First-principles data

PbPtTi₆ (Pmna, No. 53) | r2SCAN | atomic volume 17.1 Å3/atom
MgLaP₂ (P2₁/c, No. 14) | r2SCAN | magnetic moment per atom 0.00 μB/atom
TiMgCl₆ (P-31m, No. 162) | r²SCAN+rVV10 | formation energy -1.95 eV per atom
In₄S₃ (C2/m, No. 12), temperature: 600, bands: hse06, carriers: holes, doping: 19 | AMSET without the carriers' screening of phonons (r²SCAN's bands fitted to HSE06's, with spin-orbit coupling) | μ_p at 600 K from AMSET 7 cm²/(V s) | hole drift mobility along the second-best axis at T = 600 K from AMSET 7 cm²/(V s) | relative contribution of polar optical phonons to hole scattering in the pure crystal at 600 K 94 % | inverse hole lifetime due to polar phonons in the impurity-free crystal at 600 K 289.0 per ps | hole drift mobility μ computed using AMSET at a carrier density of 10¹⁹ cm⁻³ and 600 K 6 cm²/(V s) | hole conductivity σ_p from AMSET (10¹⁹ holes/cm³, 600 K) 10 S/cm
LiInO2 (I41/amd) | G0W0 with spin-orbit coupling | computed band gap 3.92 eV; vs expt.: optical gap 4.0 eV (from a Tauc plot, at an unstated temperature, by diffuse reflectance, on a powder)
CuPbTlSiO₄ (P2₁, No. 4) | r²SCAN+U | bulk modulus B_0 23 GPa
AlInAuCuTe₄ (I-4, No. 82), temperature: 600, bands: hse06, carriers: electrons, doping: 19 | r²SCAN's bands fitted to HSE06's (with spin-orbit coupling) | HSE06 band gap of the underlying bands, including spin–orbit coupling 0.59 eV
MgGeSe₃ (Pm, No. 6) | r2SCAN | formation energy -0.73 eV per atom
Sc₃Gd₅O₁₂ (P1, No. 1) | r²SCAN, with HSE06's ε∞ | static ε_r 14.7
GaZnPS (Pmm2, No. 25) | r2SCAN | formation energy -0.67 eV per atom
Zn₂AgKAs₂Se₆(010) surface (I222, No. 23) | r2SCAN | surface energy γ 0.37 J m-2
AlTiB₂O₆ (R-3, No. 148) | r²SCAN+U, quasi-harmonic to first order | r2SCAN+U mean linear CTE at 300 K 5.5 ppm/°C | r2SCAN+U mean CLTE, 300 K to 1000 K 7.1 ppm/°C | average Grüneisen parameter at 300 K (r2SCAN+U) 1.15 | thermal pressure coefficient (∂P/∂T)_V at 300 K (r2SCAN+U) 3.21 MPa/K